Co2HfGa [P4/mmm], +1.5% biaxial strain in the (001) plane | MACE-MPA-0 (machine-learned potential) (remark: without LO-TO splitting) | highest optical phonon frequency at Γ: 185 cm-1
Ba1 Bi1 Cd1 H1 [P3m1] | MACE-MPA-0 (machine-learned potential) (remark: without LO-TO splitting) | highest optical phonon frequency at Γ: 1012 cm-1
Co1 Ta5 [C2/m] | r2SCAN (remark: without LO-TO splitting) | highest optical phonon frequency at Γ: 197 cm-1
AlB4N5 [I-4m2] | PBEsol (remark: without LO-TO splitting) | highest optical phonon frequency at Γ: 1189 cm-1
bismuth oxyselenide (Bi2O2Se) [I4/mmm] | PBE0 (remark: without LO-TO splitting) | highest optical phonon frequency at Γ: 439 cm-1
Ga3 Ni2 Pt1 [P4/mmm] | PBEsol (remark: without LO-TO splitting) | highest optical phonon frequency at Γ: 212 cm-1
TiO2-II [Pbcn], +1.2% uniaxial strain along [010] | PBEsol (remark: without LO-TO splitting) | highest optical phonon frequency at Γ: 804 cm-1; vs measured: unstrained TiO2 (rutile, P42/mnm): highest zone-centre phonon 826 cm⁻¹ (Raman)
L12 TiCo3 [Pm-3m], -1.2% biaxial strain in the (111) plane | MACE-MPA-0 (machine-learned potential) (remark: without LO-TO splitting) | highest optical phonon frequency at Γ: 293 cm-1